{"formula": "indium tantalum chloride (In2Ta3Cl9)", "sg": "C2/m", "xc": "r2SCAN", "bulk modulus [GPa]": 13}
{"formula": "ZrAsS", "sg": "Immm", "xc": "r2SCAN+rVV10", "bulk modulus [GPa]": 111}
{"formula": "Y3AuAl3", "sg": "C2/m", "xc": "PBEsol", "bulk modulus [GPa]": 78}
{"formula": "intermetallic Li2Ba6Zn", "sg": "Fmmm", "xc": "LDA", "bulk modulus [GPa]": 13}
{"formula": "beryllium indium gallium selenide (BeInGaSe4)", "sg": "I-4", "xc": "r2SCAN", "bulk modulus [GPa]": 45}
{"formula": "Dy2CO", "sg": "C2/c", "xc": "r2SCAN", "bulk modulus [GPa]": 144}
{"formula": "intermetallic Sc2CoGa8", "sg": "P4/mmm", "xc": "r2SCAN", "bulk modulus [GPa]": 96}
{"formula": "Hf2BN", "sg": "Cmcm", "xc": "r2SCAN", "bulk modulus [GPa]": 231}
{"formula": "strontium molybdenum oxide (Sr3Mo2O7)", "sg": "C2/c", "xc": "r2SCAN+U", "bulk modulus [GPa]": 146}
{"formula": "PtSn4", "sg": "Ccce", "xc": "r2SCAN", "bulk modulus [GPa]": 70}
{"formula": "intermetallic TaRu3", "sg": "Pm-3m", "xc": "r2SCAN", "bulk modulus [GPa]": 299}
{"formula": "radium yttrium nickel oxide (RaY2NiO5)", "sg": "Immm", "xc": "r2SCAN", "bulk modulus [GPa]": 145}
{"formula": "Nb2N3", "sg": "Pnma", "lab value": "bulk modulus 300 GPa (compression in a diamond anvil cell)", "xc": "r2SCAN", "bulk modulus [GPa]": 327}
{"formula": "intermetallic La4CoNi", "sg": "Pmc2_1", "xc": "r2SCAN", "bulk modulus [GPa]": 39}
{"formula": "potassium ferrate", "sg": "Pnma", "xc": "r2SCAN+U", "bulk modulus [GPa]": 32}
{"formula": "tantalum pentoxide", "sg": "Pmmn", "xc": "r2SCAN", "bulk modulus [GPa]": 215}
{"formula": "Ba3Cd5", "sg": "P63/mmc", "xc": "r2SCAN", "bulk modulus [GPa]": 28}
{"formula": "TlGeF3", "sg": "P1", "xc": "r2SCAN+rVV10", "bulk modulus [GPa]": 15}
{"formula": "intermetallic Ba2Ga3Sn", "sg": "Fmmm", "xc": "r2SCAN", "bulk modulus [GPa]": 42}
{"formula": "titanium zinc nitride (Ti3ZnN)", "sg": "Pm-3m", "xc": "r2SCAN", "bulk modulus [GPa]": 174}
{"formula": "tantalum nitride (Ta4N5)", "sg": "I4/m", "xc": "r2SCAN", "bulk modulus [GPa]": 313}
{"formula": "lithium titanium oxide (LiTiO2)", "sg": "I4_1/amd", "xc": "r2SCAN+rVV10", "bulk modulus [GPa]": 179}
{"formula": "barium hafnium arsenide (Ba4HfAs4)", "sg": "P4_2/nmc", "xc": "r2SCAN+rVV10", "bulk modulus [GPa]": 41}
{"formula": "intermetallic Na10SrSn12", "sg": "I-43m", "xc": "r2SCAN+rVV10", "bulk modulus [GPa]": 24}